Calculated properties

hcp cobalt
functional: SevenNet-0 (machine-learned potential)
remark: without LO-TO splitting
top zone-centre optical mode: 266 cm⁻¹

W7Co [C2/m]
functional: SevenNet-0 (machine-learned potential)
remark: not the ground state
Voigt–Reuss–Hill shear modulus: 33.60 GPa
Hill-averaged Young's modulus: 97.18 GPa
νH: 0.446
polycrystalline longitudinal sound velocity: 4.405 km/s
transverse sound velocity vt of the polycrystalline aggregate: 1.372 km/s
Debye temperature from elastic constants: 186.0 K

TiWO₄ [I4̄m2]
functional: PET-MAD-S 1.6 (machine-learned potential)
remark: without LO-TO splitting
top zone-centre optical mode: 617 cm⁻¹

HfGe2SiO8 [Pm], on the lattice of HfSn2SiO8
functional: GGA-PBEsol
computed Eg: 0.71 eV

NaLi₂ [Fd3̄m], external pressure of 2.5 GPa
functional: r2SCAN meta-GGA
computed Eg: 0.00 eV

manganese(II) sulfide [Fm3̄m]
functional: BLYP
remark: not the ground state
V/N: 18.2 Å³/atom
experimental value: volume = 17.82 Å³/atom (diffraction)

Ba3Si6N2O12 [P-3], -2% uniaxial strain along [1-100]
functional: r2SCAN meta-GGA
E(ε) − E(0): 2.619 meV atom⁻¹
σ_uniaxial (tensile > 0): -2.808 GPa

HfZr₂TiN₄ [P4mm]
functional: BLYP
computed Eg: 0.00 eV

PbZrO₂Se [P4/mmm], fixed BaZrO₂Se cell
functional: GGA-PBE
computed min. direct gap: 1.335 eV

ordered CoGe₀.₅Si₀.₅ [P2₁], uniaxial [100] strain of -1.5%
functional: r2SCAN meta-GGA
maximum first-shell Ge–neighbour separation r_max: 2.822 Å
mean strain normal to the load axis: 0.467 %

ordered Ge₀.₅Sn₀.₅O₂ [Pmn2₁]
functional: GLLB-SC
hole effective mass (harmonic mean over directions): 1.773 mₑ

ordered Zr₀.₅Ti₀.₅O₂ [Cmmm]
functional: PET-OMAD-S (machine-learned potential)
V/N: 11.5 Å³/atom

BiMn₂ScO₆ [R3], -2.4% equibiaxial strain in (0001)
functional: GGA-PBE
magnetic moment per atom: 0.80 μB per atom

Ca₂FeSbO₆ [P2₁/m], +1.5% equibiaxial strain in (100)
functional: GGA-PBE
remark: not the ground state; doubtful
electronic DOS in a window of about ±0.4 eV centered on the Fermi energy: 0.175 states/eV per atom
near-EF spin polarization: -41.88 %

FeCo₂B [Pnma]
functional: GGA-PBEsol
magnetic moment per atom: 1.11 μB per atom

ordered Ge₁.₅Sn₁.₅N₄ [Cc]
functional: HSE06 hybrid DFT
computed Eg: 2.23 eV

ordered ReS₁.₅Te₀.₅ [P3m1]
functional: r2SCAN meta-GGA
magnetic moment per atom: 0.10 μB per atom

LuCoMnO₄ [R3m]
functional: WC
remark: doubtful
electronic DOS in a window of about ±0.2 eV centered on the Fermi energy: 0.283 states/eV per atom
near-EF spin polarization: -70.98 %

YScN2 [P4/mmm]
functional: PET-OMat-S (machine-learned potential)
V/N: 13.2 Å³/atom

Na₅LiTe₆ [P6̄2m]
functional: DFT-LDA
electronic DOS in a window of about ±0.4 eV centered on the Fermi energy: 0.366 states/eV per atom

Al₂TaNbO₈ [Cm], uniaxial [010] strain of -1.5%
functional: SevenNet-l3i5 (machine-learned potential)
V/N: 12.1 Å³/atom

BaFBr [P4/nmm], fixed BaFCl cell
functional: PBEsol+D3
CBM effective mass: 0.50 mₑ

HfWO5 [Pmn21]
functional: GGA-PBE
a-axis lattice constant: 3.861 Å
unit cell dimension b: 3.947 Å
c lattice constant: 13.35 Å
density ρ: 7.223 g/cc
mean distance to the closest neighbouring atom: 1.903 Å
minimum distance from Hf to its nearest neighbors: 1.984 Å

CoPtNi2Si4 [Pm], +2% biaxial strain in the (001) plane
functional: r2SCAN meta-GGA
electronic DOS in a window of about ±0.2 eV centered on the Fermi energy: 0.275 states/eV per atom
E(ε) − E(0): 10.15 meV atom⁻¹
average in-plane normal stress (+ tensile, − compressive): 6.280 GPa